cubic Sr₂TiSnO₆ [No. 225]
functional: DFT (LDA)
crystal density: 5.920 g/cc
nearest-neighbor distance averaged over all atoms: 2.107 angstrom
lattice constant a: 7.890 angstrom
mean interatomic distance between strontium and its 12 nearest neighbouring atoms: 2.790 angstrom

orthorhombic RbAlHf₂S₅O [No. 38]
functional: DFT-PBE
crystal density: 4.617 g/cc
nearest-neighbor distance averaged over all atoms: 2.313 angstrom
lattice constant a: 4.954 angstrom
b-axis length: 9.157 angstrom
cell parameter along the c axis: 10.24 angstrom
mean nearest-neighbour distance of O: 1.843 angstrom

monoclinic Ti₆MoWC₂N₂ [No. 5]
functional: DFT-PBE
crystal density: 6.648 g/cc
nearest-neighbor distance averaged over all atoms: 2.051 angstrom
lattice constant a: 5.952 angstrom
b-axis length: 8.724 angstrom
cell parameter along the c axis: 5.958 angstrom
angle β between the conventional lattice vectors a and c: 91.73 degrees

orthorhombic Y₂InN₃ [No. 47]
functional: DFT-PBEsol
crystal density: 6.713 g/cc
nearest-neighbor distance averaged over all atoms: 2.387 angstrom
lattice constant a: 3.399 angstrom
b-axis length: 4.814 angstrom
cell parameter along the c axis: 10.12 angstrom
mean interatomic distance between yttrium and its 6 nearest neighbouring atoms: 2.398 angstrom

hexagonal Na₈Mg₃InPb₄ [No. 187]
functional: DFT-PBE
crystal density: 4.143 g/cc
nearest-neighbor distance averaged over all atoms: 3.188 angstrom
lattice constant a: 5.215 angstrom
cell parameter along the c axis: 20.43 angstrom
mean interatomic distance between magnesium and its 3 nearest neighbouring atoms: 3.011 angstrom
mean interatomic distance between indium and its 3 nearest neighbouring atoms: 3.011 angstrom

hexagonal ZrFe₆SiGe₅ [No. 187]
functional: DFT-PBEsol
crystal density: 8.081 g/cc
nearest-neighbor distance averaged over all atoms: 2.457 angstrom
lattice constant a: 4.952 angstrom
cell parameter along the c axis: 7.912 angstrom
mean interatomic distance between germanium and its 6 nearest neighbouring atoms: 2.501 angstrom
mean interatomic distance between silicon and its 6 nearest neighbouring atoms: 2.409 angstrom

C15 SrPd₂
functional: DFT-r2SCAN
crystal density: 8.193 g/cc
nearest-neighbor distance averaged over all atoms: 2.942 angstrom
lattice constant a: 7.868 angstrom
mean interatomic distance between palladium and its 6 nearest neighbouring atoms: 2.782 angstrom
observed: density 8.474 g/cm³ (Cu2Mg type (C15)), a = 7.826 Å (powder)

cubic NaSc₃HgAs₄ [No. 215]
functional: DFT-PBE
crystal density: 4.397 g/cc
nearest-neighbor distance averaged over all atoms: 2.711 angstrom
lattice constant a: 6.287 angstrom
mean interatomic distance between arsenic and its 5 nearest neighbouring atoms: 2.718 angstrom

monoclinic Mg₃ZnSeS₃ [No. 8]
functional: DFT-r2SCAN
crystal density: 2.871 g/cc
nearest-neighbor distance averaged over all atoms: 2.407 angstrom
lattice constant a: 14.68 angstrom
b-axis length: 4.022 angstrom
cell parameter along the c axis: 6.954 angstrom
angle β between the conventional lattice vectors a and c: 118.0 degrees

monoclinic Hf₃GeO₈ [No. 12]
functional: DFT-PBEsol
crystal density: 8.799 g/cc
nearest-neighbor distance averaged over all atoms: 1.973 angstrom
lattice constant a: 9.362 angstrom
b-axis length: 6.274 angstrom
cell parameter along the c axis: 4.730 angstrom
angle β between the conventional lattice vectors a and c: 90.21 degrees

monoclinic AlIn₅P₃As₃ [No. 6]
functional: DFT-PBEsol
crystal density: 4.926 g/cc
nearest-neighbor distance averaged over all atoms: 2.516 angstrom
lattice constant a: 7.234 angstrom
b-axis length: 4.182 angstrom
cell parameter along the c axis: 10.24 angstrom
angle β between the conventional lattice vectors a and c: 90.06 degrees

Zn2Cd3S3Se2 [Cm]
functional: DFT-PBE
crystal density: 4.814 g/cc
nearest-neighbor distance averaged over all atoms: 2.448 angstrom
lattice constant a: 13.71 angstrom
b-axis length: 4.113 angstrom
cell parameter along the c axis: 10.16 angstrom
angle β between the conventional lattice vectors a and c: 119.6 degrees